Simulation summary

compound	space group	case	method	remark	result	lab value
WNbO5	I4mm	-	PBE	-	density of states N(E) averaged over approximately EF ± 0.2 eV 0.272 states/eV per atom	-
CoPd2Si6	P-3m1	-	PBE	-	density of states N(E) averaged over approximately EF ± 0.2 eV 0.218 states/eV per atom	-
NiCrSe2	P-3m1	+1.6% strain along the [1-100] axis, no transverse cell relaxation	WC	-	density of states N(E) averaged over approximately EF ± 0.2 eV 0.613 states/eV per atom; near-EF spin polarization 54.14 %; largest local spin magnetic moment μ_spin 2.858 μB	-
Ni3Co3FeMn	P-4m2	+3.6% biaxial strain parallel to (001)	LDA	-	density of states N(E) averaged over approximately EF ± 0.2 eV 1.167 states/eV per atom; near-EF spin polarization 2.80 %; largest local spin magnetic moment μ_spin 2.613 μB	-
VS2	-	freestanding sheet	WC	-	density of states N(E) averaged over approximately EF ± 0.2 eV 0.744 states/eV per atom; near-EF spin polarization 1.17 %; largest local spin magnetic moment μ_spin 0.162 μB	-
AlAg	P-6m2	-	PW91	-	density of states N(E) averaged over approximately EF ± 0.2 eV 0.242 states/eV per atom; mean Fermi speed 9.904 10⁵ m/s	-
NiSe	F-43m	-	PBEsol	-	density of states N(E) averaged over approximately EF ± 0.2 eV 0.962 states/eV per atom; mean Fermi speed 5.495 10⁵ m/s	-
SbBP2	P3m1	-	PBE	-	density of states N(E) averaged over approximately EF ± 0.2 eV 0.289 states/eV per atom; mean Fermi speed 3.703 10⁵ m/s; c11 140.6 GPa; c12 10.16 GPa; c13 -3.56 GPa; c33 13.81 GPa	-
SbNiO3	R3c	-	LDA	not the ground state	density of states N(E) averaged over approximately EF ± 0.2 eV 0.452 states/eV per atom; near-EF spin polarization -38.24 %; largest local spin magnetic moment μ_spin 1.360 μB	-
Hg2O	Pn-3m	at 1.5 GPa	r²SCAN	doubtful	density of states N(E) averaged over approximately EF ± 0.2 eV 0.233 states/eV per atom	-
Hf5CN4	R-3m	-1.6% biaxial strain in the (0001) plane	PBE	-	density of states N(E) averaged over approximately EF ± 0.2 eV 0.273 states/eV per atom; strain energy 9.607 meV/atom; mean biaxial stress (tension positive) -8.077 GPa	-
Sn2GePb5	Pmm2	+3% biaxial strain parallel to (001), zero out-of-plane strain	PBEsol	-	density of states N(E) averaged over approximately EF ± 0.2 eV 0.244 states/eV per atom; strain energy 13.95 meV/atom; mean biaxial stress (tension positive) 1.992 GPa	-
V2O	C222	-	revPBE	-	density of states N(E) averaged over approximately EF ± 0.2 eV 0.867 states/eV per atom; mean Fermi speed 1.878 10⁵ m/s	-
Co3Ru3MoTi	P-4m2	-	LDA	-	density of states N(E) averaged over approximately EF ± 0.2 eV 1.045 states/eV per atom	-
Ni	I4/mmm	P = 8 GPa	AM05	-	density of states N(E) averaged over approximately EF ± 0.2 eV 1.434 states/eV per atom; mean Fermi speed 3.132 10⁵ m/s; near-EF spin polarization -64.30 %; largest local spin magnetic moment μ_spin 0.581 μB	Ni (Fm-3m) at ambient pressure: ordered moment 0.6 μB (for Ni, reduced to saturation at 0 K)
TaTiBa2O6	P4/mmm	-1% biaxial strain parallel to (110)	r²SCAN	-	density of states N(E) averaged over approximately EF ± 0.2 eV 0.223 states/eV per atom	-